Calculated properties

RuSi in No. 198, same cell size and shape as FeSi by GW (G0W0@PBE) (remark: doubtful: the step to a band edge, which was taken from another method's bands, may not hold here) => calculated direct band gap 0.579 eV [experiment: unstrained RuSi (P213): band gap 0.31 eV (activated resistivity)]